First-principles data

anatase-type ZrO2 (space group I41/amd) was studied in MACE-MPA-0 (machine-learned potential), where its elastic stiffness c44 equals 10.73 GPa, its Poisson's ratio (Voigt–Reuss–Hill average) equals 0.410, its speed of sound (longitudinal, polycrystalline) equals 6.495 km s⁻¹, its v_t (polycrystal) equals 2.534 km s⁻¹ and its Θ_D (elastic) equals 346.8 K. As measured, ZrO2 (phase not stated) has a Poisson's ratio of 0.31 (298 K), a longitudinal speed of sound of 7020 m/s (ceramic, sample density 5.70 g/cm3) and a transverse speed of sound of 3660 m/s, or 3.66 km/s (ceramic, sample density 5.70 g/cm3).

Within WC, the (100) surface plane of orthorhombic VTaSe4 (space group Cmmm) (8.7 Å thin film) is found to have a work function of 5.3 eV.

Within r2SCAN, the (010) surface plane of orthorhombic GaAl2P2As (space group Imm2) (7.8 Å thin film) is found to have an E_surf of 0.9 J m⁻².

Within PBEsol, a C-on-N substitution (site 3 of 4) in α-Ge3N4 (1 in every 16 substituted) is found to have a net μ_spin per cell of 1 Bohr magnetons and a maximum spin magnetic moment on a single atom of 0.420 Bohr magnetons.

Within r2SCAN, a Sn-on-Ga substitution in rhombohedral GaAl3O6 (space group R3) (1 in every 4 substituted) is found to have a substitution energy of 4.0 eV.

The (110) surface plane of rock-salt MgTe (4.2 Å thin film) was studied in PBEsol, where its electron affinity equals 3.5 eV.

Within PET-MAD-S 1.6 (machine-learned potential), a Cd-on-Na substitution in tetragonal NaGa4 (space group I4/mmm) (1 in every 5 substituted) is found to have a substitution energy of 1.5 eV.

Within PBE0@PBE, a neutral Si vacancy in alpha-cristobalite SiO2 (space group P41212) (24-atom cell) is found to have a calculated max. energy gap near E_F of 3.788 eV, a calculated E_gap (HOMO-LUMO) of 2.516 eV, a net μ_spin per cell of 4 Bohr magnetons and a maximum spin magnetic moment on a single atom of 0.561 Bohr magnetons. In the lab, undoped SiO2 (phase not stated) shows a band gap of 9.0 eV (indirect).

Within PET-MAD-S 1.6 (machine-learned potential), a neutral vacant Se site (next to 3 Ge and 3 Sb) in a sheet of Ge2Sb2Se5 (relative to the pure elements, supercell of 36 atoms) is found to have a defect formation enthalpy ΔH_f of 1.8 eV.

rhombohedral Zr2PtNiSn2 (space group R3m) was studied in MACE-MPA-0 (machine-learned potential), where its isotropic shear modulus μ (Hill approximation) equals 58.97 GPa, its E_Hill equals 154.3 GPa, its elastic stiffness c11 equals 214.5 GPa, its elastic stiffness c12 equals 99.43 GPa, its elastic stiffness c13 equals 90.40 GPa and its elastic stiffness c33 equals 218.8 GPa.

Within HSE06@PBE, the (11-20) surface plane of CuPt-ordered InAlP2 (space group R3m) (6.0 Å thin film) is found to have an E_vac − E_VBM of 5.9 eV.

Within PBEsol, Si substituting for B in GaAl2BAs4 (space group Pm) (1 in 4) is found to have a calculated E_gap (HOMO-LUMO) of 0.000 eV.

Within r2SCAN, Sc2AsPO8 (space group I-4m2) is found to have a hole conductivity effective mass (directional harmonic mean) of 2.966 m_0, an isotropic shear modulus μ (Hill approximation) of 80.53 GPa, an E_Hill of 207.9 GPa, a highest Γ-point phonon frequency of the simulation cell of 1058 cm-1, an excess enthalpy over a mechanical mixture of I41/amd ScPO4 and I41/amd ScAsO4 of 5.196 meV per atom and a Poisson's ratio (Voigt–Reuss–Hill average) of 0.291.

Within PBEsol, the (11-20) surface plane of rhombohedral Ga5PAs2Sb2 (space group R3m) (4.1 Å thin film) is found to have a calculated energy gap of 1.3 eV.

Within r2SCAN, a nanosheet of P is found to have an a-axis length of 3.268 Å and an out-of-plane distance between the outermost atoms of 1.216 Å.

half-Heusler DyPtBi was studied in PBE+U, where its total magnetic moment per atom equals 1.6 Bohr magnetons per atom.

The (110) surface plane of Si (H-capped slab of thickness 9.6 Å) was studied in vdW-DF-cx, where its E_vac − E_VBM equals 4.8 eV.

orthorhombic TiVNb2O8 (space group Immm) was studied in SevenNet-0 (machine-learned potential), where its v_t (polycrystal) equals 3.430 km s⁻¹ and its Θ_D (elastic) equals 505.4 K.

clinopyroxene MgGeO3 (space group C2/c) was studied in HSE06@PBE, where its calculated lowest direct bandgap equals 4.312 eV. When MgGeO3 (Pbca) is measured, the optical gap is 5.68 eV (polycrystal, 295 K, diffuse reflectance).

The (0001) surface plane of rhombohedral LaOF (6.7 Å thin film) was studied in PBEsol+D3(BJ), where its E_surf equals 1.3 J m⁻².

The (110) surface of NiIn4 (space group Ccce) (5.4 Å film) was studied in PBEsol, where its work function equals 4.2 eV.

The (0001) surface plane of hexagonal close-packed Zn (7.2 Å thin film) was studied in PET-OMat-S (machine-learned potential), where its E_surf equals 0.4 J m⁻². In experiments on it, the surface energy is 0.575 J/m² (hcp, single crystal, (0001) face, cleavage).

rhombohedral Si2GeSn (space group R3m) was studied in PBEsol, where its a-axis length equals 4.080 Å, its lattice constant c equals 20.00 Å, its ρ equals 4.275 g/cm^3, its mean nearest-neighbor separation equals 2.422 Å and its shortest distance between non-H atoms equals 2.340 Å.

A Cu-on-Zn substitution (site 3 of 4) in trigonal MgZn2O3 (space group P3m1) (doped with 25% copper) was studied in PBEsol, where its calculated E_gap (HOMO-LUMO) equals 0.000 eV.

orthorhombic SrCaZnN2 (space group Cmcm) was studied in MACE-MPA-0 (machine-learned potential), where its volume per atom equals 18 Å^3/atom.

Neutral Cu in an interstitial position in trigonal GaAs (space group P3m1) (simulation box of 36 atoms) was studied in PBE, where its calculated E_gap (HOMO-LUMO) equals 0.000 eV.

Within vdW-DF-cx, the (110) surface plane of half-Heusler ZrPdSn (4.5 Å thin film) is found to have an electron affinity of 4.0 eV.

monoclinic CoNiI4 (space group C2/m) was studied in rev-vdW-DF2, where its total magnetic moment per atom equals 0.5 Bohr magnetons per atom.

Within HSE06, a Cr-on-Mn substitution (site 1 of 2) in triclinic MgMn4O6 (space group P-1) (1 in every 12 substituted) is found to have a calculated max. energy gap near E_F of 2.017 eV, a calculated E_gap (HOMO-LUMO) of 2.017 eV, a net μ_spin per cell of 3 Bohr magnetons and a maximum spin magnetic moment on a single atom of 3.904 Bohr magnetons.

Within r2SCAN, orthorhombic Pt2GeSi (space group Pmn21) is found to have an electronic density of states near the Fermi level (within about 0.4 eV) of 0.251 states/eV per atom.

The (100) surface of monoclinic AlNbO4 (space group C2/m) (5.8 Å film) was studied in HSE06, where its calculated lowest direct bandgap equals 5.366 eV.

Within PBE+D3(BJ), a Nb-on-W substitution in hexagonal WMoS4 (space group P-6m2) (1 in every 4 substituted) is found to have an a-axis length of 3.176 Å, a lattice constant c of 11.94 Å, an average distance from the impurity site to the 6 nearest atoms of 2.434 Å and a relative change in volume per atom of 0.272 %.